Calculated properties

Q: What does PBE+U give for CaMn2As2O8 [R-3]?
A: The lattice parameter along the a axis is 5.336 angstrom and the c-axis lattice parameter is 19.13 angstrom.

Q: What does PET-OMat-S (machine-learned potential) give for ZrPdSi2 [Pmn21]?
A: The Voigt–Reuss–Hill shear modulus is 52.97 GPa, the Young's modulus (Voigt–Reuss–Hill average) is 141.5 GPa, the Poisson's ratio (Hill) is 0.336, the speed of sound (longitudinal, polycrystalline) is 5.682 km/s, the S-wave velocity of the polycrystalline material is 2.826 km/s and the Debye temperature ΘD from the average sound velocity is 375.6 K.

Q: What does GGA-PBE give for hafnium zirconium oxide (Hf3ZrO8) [Pmm2] (ε_[010] = +3%, uniaxial)?
A: The largest O–ligand distance in the first coordination shell is 2.109 angstrom and the mean lateral strain ε_lat is -0.936 %.

Task: estimate the r2SCAN meta-GGA result for Al3P2As [P-3m1] (+1% biaxial strain in the (0001) plane).
Answer: volume per atom 17.0 Å^3/atom

Task: estimate the GGA-PBE result for zinc-blende ZnSe [F-43m] (-4.5% biaxial strain in the (001) plane) (remark: doubtful).
Answer: orientationally averaged electronic relative permittivity εr,∞ 7.409 and directionally averaged long-wavelength refractive index 2.722
Measurements on unstrained ZnSe (F-43m) find an electronic permittivity of 5.9 and a refractive index of 2.4 (at 2500 nm).

Task: estimate the GGA-PBEsol result for intermetallic HfCo2 [Fd-3m] (remark: doubtful).
Answer: total magnetic moment per atom 0.14 Bohr magnetons per atom

Task: estimate the GGA-PBE result for indium aluminum nitride (InAl3N4) [P3m1] (remark: without LO-TO splitting).
Answer: highest optical phonon frequency at Γ 793 1/cm

Q: What does MACE-MPA-0 (machine-learned potential) give for InP [I4/mcm]?
A: The formation enthalpy is 0.26 eV atom⁻¹.
When InP (F-43m) is measured, the formation enthalpy is -88.7 kJ/mol (298 K).

Task: estimate the GGA-PBEsol result for intermetallic TaNb3 [Fm-3m] (-2% equibiaxial strain in (001)).
Answer: ρ 11.09 g/cc, average nearest-neighbor distance 2.818 angstrom, shortest bond length from Nb to its first coordination sphere 2.818 angstrom, largest Nb–ligand distance in the first coordination shell 2.818 angstrom and out-of-plane strain normal to (001) 2.225 %

Task: estimate the MACE-MPA-0 (machine-learned potential) result for intermetallic CoNiAl2 [P4/mmm] (pressure: 8 GPa).
Answer: lowest optical phonon frequency at Γ (imaginary shown as negative) 180.3 1/cm

Task: estimate the RPBE result for AuCuCo2As2 [P-4m2].
Answer: N(E) within ~0.2 eV of EF 0.846 states/eV per atom

Q: What does r2SCAN meta-GGA give for a nanosheet of hafnium titanium sulfide (HfTiS4)?
A: The electron affinity χ is 5.69 eV.

Task: estimate the MACE-MPA-0 (machine-learned potential) result for indium copper oxide (InCu7O4) [P2/m] (ε_[001] = +2%, uniaxial).
Answer: volume per atom 14.3 Å^3/atom

Q: What does GGA-PBEsol give for Mg2HgZn2Te5 [R3m] (R3m order with 12% unlike pairs) (remark: doubtful: it includes the strain energy of another functional's geometry)?
A: The formation enthalpy is -0.47 eV atom⁻¹.

Q: What does r2SCAN meta-GGA give for Pb5SiC2 [P3m1] (+0.75% equibiaxial strain in (0001))?
A: The volume per atom is 23.5 Å^3/atom.

Q: What does WC give for tungsten molybdenum silicide (WMoSi4) [P2] (remark: doubtful: it includes the strain energy of another functional's geometry)?
A: The formation enthalpy is -0.45 eV atom⁻¹.

Q: What does PBE+U give for manganese cobalt fluoride (Mn2CoF9) [P-3m1]?
A: The largest local spin magnetic moment μ_spin is 4.020 μB.

Q: What does MACE-MPA-0 (machine-learned potential) give for C2SiN4 [Cc]?
A: The volume per atom is 7.7 Å^3/atom.

Task: estimate the PBE+U result for intermetallic Mg2EuPd3In [Pmmn].
Answer: total magnetic moment per atom 1.02 Bohr magnetons per atom

Task: estimate the GGA-PBEsol result for barium aluminum hafnium oxide (BaAl2HfO6) [P4/mmm].
Answer: CBM effective mass 0.53 mₑ

Task: estimate the MACE-MPA-0+D3(BJ) (machine-learned potential) result for lithium silver chloride (LiAgCl2) [P4/mmm].
Answer: Voigt–Reuss–Hill shear modulus 12.48 GPa, Young's modulus (Voigt–Reuss–Hill average) 33.90 GPa, C11 55.60 GPa, C12 33.57 GPa, C13 29.90 GPa and C33 61.80 GPa

Task: estimate the DFT-LDA result for Ge2SSe [Amm2].
Answer: hole effective mass (harmonic mean over directions) 0.111 mₑ

Task: estimate the GGA-PBEsol result for SnSi3C2Ge2 [Amm2].
Answer: N(E) within ~0.2 eV of EF 0.220 states/eV per atom

Task: estimate the EAM (force field) result for intermetallic AgNi2Al [F-43m] (pressure: 12 GPa).
Answer: volume per atom 12.8 Å^3/atom

Task: estimate the GFN1-xTB (tight binding) result for SnSiGe2 [R3m] (+3% biaxial strain in the (0001) plane).
Answer: volume per atom 26.4 Å^3/atom

Q: What does PET-MAD-S 1.6 (machine-learned potential) give for AuIn2Sn2Sb [R3m]?
A: The lowest optical phonon frequency at Γ (imaginary shown as negative) is 32.13 1/cm.

Q: What does GGA-PBEsol give for Cs2LiBiCl6 [Fm-3m]?
A: The CBM effective mass is 0.69 mₑ.

Task: estimate the GGA-PBE result for intermetallic LaTiPb [P63/mmc].
Answer: volume per atom 26.3 Å^3/atom

Task: estimate the GGA-PBEsol result for CaZrO2Se [P4/mmm].
Answer: calculated smallest direct gap 2.402 eV

Q: What does GGA-PBEsol give for Cd2TeSe [P-4m2]?
A: The CBM effective mass is 0.04 mₑ.

Task: estimate the MACE-MPA-0 (machine-learned potential) result for cadmium mercury zinc selenide (CdHgZnSe3) [P3m1].
Answer: volume per atom 28.2 Å^3/atom

Task: estimate the SevenNet-l3i5 (machine-learned potential) result for Ta3Al3C5 [P63/mmc].
Answer: formation enthalpy -0.36 eV atom⁻¹